[HSE06] triclinic Ba8Sr8Y8Al5Si3O37N3 (P1): computed direct gap E_g^dir = 4.16 eV, bandgap calculated with spin–orbit coupling (SOC) = 4.16 eV
[r²SCAN+rVV10] rhombohedral Fr3SbTe3(11-20) slab (R3m) (remark: about 1.4 eV more on a face of like energy): semilocal ionisation potential IP = E_vac − E_V = 2.84 eV, CBM depth below vacuum (semi-local functional) = 1.36 eV
[PBEsol] tetragonal barium lanthanum aluminum nitride (BaLa9Al2N8) (P4mm): incompressibility = 85 GPa
[r²SCAN] Ta5Nb2Te (P21/c): atomic volume = 21 A^3/atom
[HSE06] trigonal gallium selenide (GaSe) (P-3m1): computed direct gap E_g^dir = 1.49 eV, bandgap calculated with spin–orbit coupling (SOC) = 1.46 eV; vs observed: GaSe (P-6m2): smallest direct gap = 2.13 eV (10 K, quoted from Cingolani 1988); GaSe (layered): band gap = 2.05 eV
[r²SCAN] trigonal CsLiMg3(BF4)8 (P-3): crystallographic density D_x = 2.13 g/cm³, ΔE vs. competing phases = 2 meV atom⁻¹, energy of cohesion = 5.16 eV/atom
[r²SCAN+U] orthorhombic titanium iridium oxide (Ti5IrO12) (Cmmm): formation energy from the elements = -2.9 eV/atom
[r²SCAN] LiInC2 (R-3m): crystallographic density D_x = 3.67 g/cm³, ΔE vs. competing phases = 76 meV atom⁻¹, energy of cohesion = 4.91 eV/atom, density of states at the Fermi level = 0.12 per eV per atom